Computed values

With rigid-ion Morse (force field), we obtain for TiCu₂MgO₄ (P6̄m2, hexagonal) a C44 of 80.22 GPa.

Calculations on L12 YAl3 (Pm-3m) with r²SCAN yield a C44 of 70.16 GPa, an isotropic Poisson ratio (VRH) of 0.170, a v_L (polycrystal) of 6.856 km/s, a transverse wave speed c_T in a polycrystalline solid of 4.323 km/s and an elastic Debye temperature θ_D of 530.0 K.

Calculations on NbTa₂HfC₄ (R3m, rhombohedral) with MACE-MPA-0 (machine-learned potential) yield a C44 of 232.8 GPa, an isotropic Poisson ratio (VRH) of 0.246, a v_L (polycrystal) of 7.129 km/s, a transverse wave speed c_T in a polycrystalline solid of 4.138 km/s and an elastic Debye temperature θ_D of 605.4 K.

Calculations on ScLuO₂Cl₂ (P4mm, tetragonal) with SevenNet-l3i5+D3(BJ) (machine-learned potential) (remark: doubtful: it relaxed to a cell whose proportions differ from the given one's by over 8%) yield a C44 of 11.18 GPa and an isotropic Poisson ratio (VRH) of 0.344.

With MACE-MPA-0 (machine-learned potential), we obtain for TiNbO4 (P-421m) a C44 of 72.00 GPa, an isotropic Poisson ratio (VRH) of 0.332, a v_L (polycrystal) of 7.723 km/s, a transverse wave speed c_T in a polycrystalline solid of 3.875 km/s and an elastic Debye temperature θ_D of 572.8 K.

Calculations on Cs2LiGaBr6 (P4/mmm) with SevenNet-l3i5 (machine-learned potential) yield a C44 of 7.64 GPa.

With PET-OMAD-S (machine-learned potential), we obtain for MgHg3S2Te2 (P3m1) a C44 of 12.54 GPa, an isotropic Poisson ratio (VRH) of 0.368, a v_L (polycrystal) of 3.096 km/s, a transverse wave speed c_T in a polycrystalline solid of 1.413 km/s and an elastic Debye temperature θ_D of 154.3 K.

With SevenNet-0 (machine-learned potential), we obtain for RhCo (P6̄m2, hexagonal) a C44 of 50.52 GPa, an isotropic Poisson ratio (VRH) of 0.317, a v_L (polycrystal) of 4.487 km/s, a transverse wave speed c_T in a polycrystalline solid of 2.322 km/s and an elastic Debye temperature θ_D of 332.6 K.

With PET-OMat-S (machine-learned potential), we obtain for SnSi4C5 (I-4) a C44 of 197.2 GPa, an isotropic Poisson ratio (VRH) of 0.175, an empirically predicted hardness H_V of 23.39 GPa, a v_L (polycrystal) of 9.654 km/s, a transverse wave speed c_T in a polycrystalline solid of 6.061 km/s and an elastic Debye temperature θ_D of 881.1 K.

With PET-MAD-S 1.6 (machine-learned potential), we obtain for AlTi₃B₂ (P6₃/mmc, hexagonal) a C44 of 92.74 GPa.

With r²SCAN, we obtain for Gd₂O₃ (P4̄m2, tetragonal) a C44 of 27.95 GPa, a maximum site-projected spin moment of 6.747 μB, an isotropic Poisson ratio (VRH) of 0.316, a v_L (polycrystal) of 4.851 km/s, a transverse wave speed c_T in a polycrystalline solid of 2.517 km/s and an elastic Debye temperature θ_D of 330.7 K. In the lab, Gd2O3 (C2/m) shows a Debye temperature of 362 K (polycrystal, from elastic constants, sonic resonance). In the lab, Gd2O3 (cubic, Ia-3) shows a Poisson's ratio of 0.276 (293 K).

Calculations on Al5PAs4 (R3m) with PET-OMat-S (machine-learned potential) yield a C44 of 36.33 GPa, an isotropic Poisson ratio (VRH) of 0.255, an empirically predicted hardness H_V of 6.188 GPa, a v_L (polycrystal) of 6.088 km/s, a transverse wave speed c_T in a polycrystalline solid of 3.491 km/s and an elastic Debye temperature θ_D of 406.0 K.

With PET-MAD-S 1.6 (machine-learned potential), we obtain for Mg₂BVO₆ (R3, rhombohedral) a C44 of 47.68 GPa, an isotropic Poisson ratio (VRH) of 0.266, a v_L (polycrystal) of 8.072 km/s, a transverse wave speed c_T in a polycrystalline solid of 4.558 km/s and an elastic Debye temperature θ_D of 712.7 K.

With SevenNet-l3i5 (machine-learned potential), we obtain for Hg₂MgS₂Se (P3m1, trigonal) a C44 of 12.95 GPa, an isotropic Poisson ratio (VRH) of 0.353, a v_L (polycrystal) of 3.347 km/s, a transverse wave speed c_T in a polycrystalline solid of 1.595 km/s and an elastic Debye temperature θ_D of 178.1 K.

With MACE-MPA-0 (machine-learned potential), we obtain for Sc5InN6 (P-3m1) a C44 of 115.8 GPa, an isotropic Poisson ratio (VRH) of 0.210, a v_L (polycrystal) of 8.512 km/s, a transverse wave speed c_T in a polycrystalline solid of 5.156 km/s and an elastic Debye temperature θ_D of 746.1 K.

With MACE-MPA-0 (machine-learned potential), we obtain for Ta₂SnBa₃O₉ (P3̄m1, trigonal) a C44 of 35.04 GPa.

With GGA-PBE, we obtain for fcc Cu a C44 of 81.03 GPa. As measured, it has a C44 of 75.3 GPa (cubic, single crystal, 298 K, adiabatic).

Calculations on ordered Ge₀.₁Sn₀.₉ (R3m, rhombohedral) with GFN1-xTB (tight binding) yield a C44 of 16.84 GPa.

With PET-OMat-S (machine-learned potential), we obtain for Nb₃Ta₄C₇ (R3m, rhombohedral) a C44 of 205.9 GPa, an isotropic Poisson ratio (VRH) of 0.263, a v_L (polycrystal) of 6.813 km/s, a transverse wave speed c_T in a polycrystalline solid of 3.865 km/s and an elastic Debye temperature θ_D of 569.9 K.

With GGA-PBEsol, we obtain for Ga₂InSb₃ (P3m1, trigonal) (remark: doubtful) a C44 of 23.03 GPa, an isotropic Poisson ratio (VRH) of 0.293, an empirically predicted hardness H_V of 3.473 GPa, a v_L (polycrystal) of 3.743 km/s, a transverse wave speed c_T in a polycrystalline solid of 2.025 km/s and an elastic Debye temperature θ_D of 215.2 K.

With PET-OMat-S (machine-learned potential), we obtain for FeRuBi₂O₆ (R3, rhombohedral) a C44 of 36.34 GPa.

Calculations on Zn4S2SeTe (P3m1) with SevenNet-0+D3(BJ) (machine-learned potential) yield a C44 of 16.11 GPa, an isotropic Poisson ratio (VRH) of 0.366, a v_L (polycrystal) of 4.306 km/s, a transverse wave speed c_T in a polycrystalline solid of 1.982 km/s and an elastic Debye temperature θ_D of 235.9 K.

Calculations on TiSiC₂ (P3m1, trigonal) with PET-OMAD-S+D3(BJ) (machine-learned potential) yield a C44 of 41.20 GPa, an isotropic Poisson ratio (VRH) of 0.326, a v_L (polycrystal) of 8.839 km/s, a transverse wave speed c_T in a polycrystalline solid of 4.487 km/s and an elastic Debye temperature θ_D of 665.8 K.

With EAM (force field), we obtain for PtCo₂Fe₃ (P3̄m1, trigonal) a C44 of 69.06 GPa, an isotropic Poisson ratio (VRH) of 0.343, a v_L (polycrystal) of 5.382 km/s, a transverse wave speed c_T in a polycrystalline solid of 2.633 km/s and an elastic Debye temperature θ_D of 390.4 K.

Calculations on PbSi₅N₈ (R3̄m, rhombohedral) with SevenNet-l3i5+D3(BJ) (machine-learned potential) yield a C44 of 164.8 GPa, an isotropic Poisson ratio (VRH) of 0.215, a v_L (polycrystal) of 8.843 km/s, a transverse wave speed c_T in a polycrystalline solid of 5.329 km/s and an elastic Debye temperature θ_D of 830.0 K.

Calculations on Ga₆InSb₇ (R3m, rhombohedral) with PET-OMAD-S (machine-learned potential) yield a C44 of 21.62 GPa, an isotropic Poisson ratio (VRH) of 0.277, an empirically predicted hardness H_V of 3.666 GPa, a v_L (polycrystal) of 3.750 km/s, a transverse wave speed c_T in a polycrystalline solid of 2.083 km/s and an elastic Debye temperature θ_D of 223.9 K.

With MACE-MPA-0 (machine-learned potential), we obtain for ordered YIn₀.₅Ga₂.₅ (I4/mmm, tetragonal) a C44 of 44.62 GPa, an isotropic Poisson ratio (VRH) of 0.250, a v_L (polycrystal) of 4.176 km/s, a transverse wave speed c_T in a polycrystalline solid of 2.412 km/s and an elastic Debye temperature θ_D of 290.6 K.

Calculations on S (P3₁21, trigonal) with PET-OMat-S (machine-learned potential) yield a C44 of 0.78 GPa and an isotropic Poisson ratio (VRH) of 0.224. In the lab, S (amorphous, glassy) shows a Poisson's ratio of 0.379 (273 K).

Calculations on Al₅CuCrW (P4/mmm, tetragonal) with SevenNet-l3i5 (machine-learned potential) yield a C44 of 58.14 GPa.

Calculations on ReW₃O₁₂ (P4/mmm, tetragonal) with SevenNet-l3i5 (machine-learned potential) yield a C44 of 57.21 GPa, an isotropic Poisson ratio (VRH) of 0.283, a v_L (polycrystal) of 7.457 km/s, a transverse wave speed c_T in a polycrystalline solid of 4.104 km/s and an elastic Debye temperature θ_D of 562.1 K.

Calculations on NbTe₄ (P4/mcc, tetragonal) with GGA-PBE yield a C44 of 12.18 GPa.

With PET-OMAD-S (machine-learned potential), we obtain for VTaLi₂Se₆ (R3, rhombohedral) a C44 of 10.88 GPa, an isotropic Poisson ratio (VRH) of 0.336, a v_L (polycrystal) of 3.333 km/s, a transverse wave speed c_T in a polycrystalline solid of 1.655 km/s and an elastic Debye temperature θ_D of 202.7 K.